First-principles data

hexagonal Zr$_{4}$GaSnC$_{2}$ in P-6m2, No. 187; SevenNet-l3i5 (machine-learned potential) (remark: without LO-TO splitting); highest phonon wavenumber at q = 0 (without LO–TO splitting) 502 cm-1
KErS2 in P63/mmc; HSE03; m$_{h}$* (harmonic average over directions) 0.631 mₑ; max. atomic spin moment m$_{s}$ 2.998 Bohr magnetons
Ba4Hf3O10 in I4/mmm; r²SCAN; formation enthalpy -3.7 eV/atom
trigonal MgPb$_{3}$Sn$_{2}$S$_{6}$ in P3m1, No. 156; r²SCAN; C$_{33}$ 96.84 GPa; C$_{44}$ 45.71 GPa; ν$_{H}$ 0.278; longitudinal wave speed c$_{L}$ in a polycrystal 4.123 km s⁻¹; polycrystalline transverse sound velocity 2.286 km s⁻¹; θ$_{D}$ from elastic constants 261.4 K
orthorhombic CIN in Pmmn, No. 59, at 1.5 GPa; r2SCAN+D3(BJ) (remark: without LO-TO splitting); highest phonon wavenumber at q = 0 (without LO–TO splitting) 2222 cm-1; vs expt.: CIN (R3m) at ambient pressure: highest zone-centre phonon = 2172 cm⁻¹ (78 K, Raman)
MnAu2Sn in Fm-3m, +0.75% uniaxial strain along [111]; MS2; average volume per atom 18 Å³ per atom
monoclinic MgNbVO$_{6}$ in Cm, No. 8; mBJ (remark: doubtful); average electron effective mass 2.44 mₑ
MnFe4Al3 in P4/mmm, -2% uniaxial strain along [001]; HISS (remark: doubtful: it relaxed to a cell whose proportions differ from the given one's by over 8%); electronic density of states near the Fermi level (within about 0.2 eV) 0.205 states/eV per atom; spin polarisation of the electronic states near the Fermi level -4.71 %; max. atomic spin moment m$_{s}$ 4.185 Bohr magnetons; ΔE vs. the undeformed cell 5.099 meV per atom; uniaxial stress (tension positive) 4.202 GPa
BiI<sub>6</sub>InRb<sub>2</sub> in Fm-3m, No. 225; HSE06; optical absorption threshold at 10 per micron 1.668 eV; reflectance (589 nm) 30.31 %; real refractive index (589 nm) 2.869; imaginary refractive index (589 nm) 1.224; real refractive index (193 nm) 1.891; imaginary refractive index (193 nm) 0.459
trigonal BaKNiF$_{6}$ in P312, No. 149; GGA-PBEsol; net spin moment 0.1 μ_B/atom
monoclinic Na$_{4}$Co$_{7}$O$_{16}$ in P2$_{1}$, No. 4; GGA-PBEsol; VRH shear modulus G 34.50 GPa; VRH Young's modulus 94.17 GPa; max. atomic spin moment m$_{s}$ 2.546 Bohr magnetons; ν$_{H}$ 0.365; longitudinal wave speed c$_{L}$ in a polycrystal 6.101 km s⁻¹; polycrystalline transverse sound velocity 2.815 km s⁻¹
orthorhombic Ru$_{3}$PtPdNi$_{7}$ in Pmmm, No. 47; GGA-PBEsol; average volume per atom 12 Å³ per atom
Cd4 S2 Se1 Te1 in #38, biaxially strained by +1.6% in the (100) plane; GGA-PBEsol; ΔE vs. the undeformed cell 3.349 meV per atom; average of the two in-plane principal stresses (tension taken as positive) 1.309 GPa
tetragonal HfIrIn$_{5}$ in P4/mmm, No. 123; r²SCAN; incompressibility 98 GPa
tetragonal Fe$_{3}$Pd$_{5}$ in P4/mmm, No. 123; MS0; electronic density of states near the Fermi level (within about 0.2 eV) 0.579 states/eV per atom; spin polarisation of the electronic states near the Fermi level -50.13 %; max. atomic spin moment m$_{s}$ 3.221 Bohr magnetons
FeB-type TiB, uniaxial ε_[100] = +4.5%, ε$_{⊥}$ = 0; r²SCAN; mean nearest-neighbour distance 2.097 Å; minimum first-shell distance around B 1.814 Å; d$_{max}$ from B to its first coordination shell 1.814 Å